Calculated properties

r²SCAN+rVV10 gives monoclinic Sc6Bi2Sb3Te (C2/m) a volume of 25.7 Å3/atom.

Measurements on CePdSn (Pnma) find a volume of 23.61 Å³/atom (diffraction). r2SCAN predicts that hexagonal CePdSn (P-62m) has a volume of 23.4 Å3/atom.

r2SCAN gives YPd4CuSn2 (R-3m) a volume of 17.6 Å3/atom.

r²SCAN+U predicts that trigonal KPuF6 (P-31c) has a volume of 19.7 Å3/atom.

r2SCAN predicts that tetragonal Cs3AuF6 (P4/mnc) has a volume of 22.5 Å3/atom.

r2SCAN predicts that tetragonal Mg12InSn3 (P4/mmm) has a volume of 22.1 Å3/atom.

r2SCAN gives La2YMg (P4/mmm) a volume of 34.1 Å3/atom.

Experimentally, MgZn2 (P63/mmc) has a volume of 16.23 Å³/atom (diffraction). r2SCAN predicts that C15 MgZn2 (Fd-3m) has a volume of 16.1 Å3/atom.